Simulation summary

Task: estimate the hybrid DFT (HSE06) result for orthorhombic TaIrGe in Pnma.
Answer: calculated Eg 0.00 eV
Measurements on TaIrGe (cubic half-Heusler (LiAlSi-type), F-43m) find a band gap of 1.64 eV (ceramic, 300 K, UV-vis diffuse reflectance).